Simulation summary

r²SCAN+U gives Ca4FeO5 (C2/m) a rms displacement along one axis at 298 K (Ca) of 0.070 Å, a rms displacement along one axis at 298 K (Fe) of 0.085 Å and a rms displacement along one axis at 298 K (O) of 0.081 Å.

r²SCAN predicts that Mg$_2$BN$_2$Br (C2/c) (at 300 K) has a median free path (heat carriers) of 8.4 nm, a median speed (heat carriers) of 2.7 km/s and a median lifetime (heat carriers) of 4.4 ps.

r²SCAN gives V5S6 (P-31c) (at 600 K) a lattice thermal conductivity (a) of 4.3 W/(m K), a lattice thermal conductivity (b) of 4.3 W/(m K) and a lattice thermal conductivity (c) of 5.8 W/(m K).

r²SCAN+U and HSE06 gives MgMn$_2$Ge$_4$O$_{12}$ (C2) (remark: signs depend on the cell's orientation) a piezoelectric strain coefficient (d34) of -1.0 pC/N and a piezoelectric strain coefficient (d36) of -6.6 pC/N.

r²SCAN+U gives Zn$_2$VO$_4$ (zinc vanadium oxide) (Imma) (at 300 K) a lattice thermal conductivity within one 100 nm grain (a) of 5.8 W/(m K), a lattice thermal conductivity within one 100 nm grain (b) of 3.7 W/(m K) and a lattice thermal conductivity within one 100 nm grain (c) of 3.9 W/(m K).

r²SCAN predicts that Na3MgHP2O8 (P-1) has a volume of 10.8 Å³/atom. Experiment gives Na3MgHP2O8 (P-1) a volume of 10.91 Å³/atom (293 K, diffraction).

r²SCAN gives BaSi$_6$N$_8$ (Imm2) (remark: signs depend on the cell's orientation) an ions' part of the Pockels coefficient (r33) of -0.18 pm/V, an ions' part of the Pockels coefficient (r23) of -0.18 pm/V, an ions' part of the Pockels coefficient (r42) of -0.08 pm/V, an ions' part of the Pockels coefficient (r51) of 0.30 pm/V and an ions' part of the Pockels coefficient (r13) of 0.03 pm/V.

r²SCAN gives TbNi4Si (Cmmm) a highest mode slope of 3.4 cm-1/GPa, a highest mode Gruneisen parameter of 1.46, a least Gruneisen parameter of modes from 50 cm-1 of 1.04 and a bulk modulus of 168 GPa.